OFR2 predicts that MnCo3 (Pm-3m) has a density of states within about 0.2 eV of the Fermi energy of 1.387 states/eV per atom, an average Fermi velocity of 2.514 10⁵ m/s, a spin polarization near the Fermi level of 0.69 % and a largest single-site spin moment (m_max) of 2.529 Bohr magnetons. Experimentally, Co0.75Mn0.25 (alloy, Fm-3m) has an ordered moment of 0.6 μB (for Co, average moment).
GFN1-xTB (tight binding) predicts that Si4CGe3 (Amm2) (at 12 GPa) has a density of states within about 0.2 eV of the Fermi energy of 0.170 states/eV per atom.
HSEsol predicts that TiN (R3m) has a density of states within about 0.2 eV of the Fermi energy of 0.105 states/eV per atom.
HSE06 predicts that LaZnSi (I41md) has a density of states within about 0.2 eV of the Fermi energy of 0.494 states/eV per atom.
HSE06 predicts that MgPt2In (I4/mmm) (+3% biaxial strain in the (001) plane) has a density of states within about 0.2 eV of the Fermi energy of 0.381 states/eV per atom, an average Fermi velocity of 7.801 10⁵ m/s, an E_strained − E_unstrained of 15.08 meV/atom and an average in-plane normal stress (+ tensile, − compressive) of 4.232 GPa.
PBEsol gives KAg2Cu3P2 (R-3m) a density of states within about 0.2 eV of the Fermi energy of 0.122 states/eV per atom, a Voigt–Reuss–Hill shear modulus of 21.76 GPa, an E_Hill of 53.50 GPa, a C11 of 108.9 GPa, a C12 of 49.89 GPa and a C13 of 21.21 GPa.
rev-vdW-DF2 predicts that ScGeS (P4/nmm) (on the lattice of YGeS) has a density of states within about 0.2 eV of the Fermi energy of 0.398 states/eV per atom.
optB86b-vdW gives YAuAgMg (F-43m) a density of states within about 0.2 eV of the Fermi energy of 0.651 states/eV per atom and an average Fermi velocity of 5.766 10⁵ m/s.
WC+SOC gives A7 P (R-3m) a density of states within about 0.2 eV of the Fermi energy of 0.207 states/eV per atom and an average Fermi velocity of 6.534 10⁵ m/s.
mBEEF predicts that Nb3MoC2N2 (Pmm2) has a density of states within about 0.2 eV of the Fermi energy of 0.419 states/eV per atom.
PBEsol gives YCuAu4 (R3m) a density of states within about 0.2 eV of the Fermi energy of 0.519 states/eV per atom, a Voigt–Reuss–Hill shear modulus of 36.44 GPa, an E_Hill of 100.8 GPa, a C11 of 188.3 GPa, a C12 of 125.0 GPa and a C13 of 115.0 GPa.
revTPSS gives HfTaGaC (P-3m1) a density of states within about 0.2 eV of the Fermi energy of 0.283 states/eV per atom.
WC gives YRhCuZn (F-43m) a density of states within about 0.2 eV of the Fermi energy of 0.570 states/eV per atom and an average Fermi velocity of 5.694 10⁵ m/s.
HISS gives CaRuIrAs2 (I-4m2) a density of states within about 0.2 eV of the Fermi energy of 0.274 states/eV per atom.
r2SCAN predicts that GaAlAsN (P3m1) has a density of states within about 0.2 eV of the Fermi energy of 0.065 states/eV per atom.
HSE06 gives InGa3AsSb3 (R3m) (-1.5% biaxial strain in the (0001) plane) a density of states within about 0.2 eV of the Fermi energy of 0.031 states/eV per atom, an E_strained − E_unstrained of 4.881 meV/atom and an average in-plane normal stress (+ tensile, − compressive) of -1.848 GPa.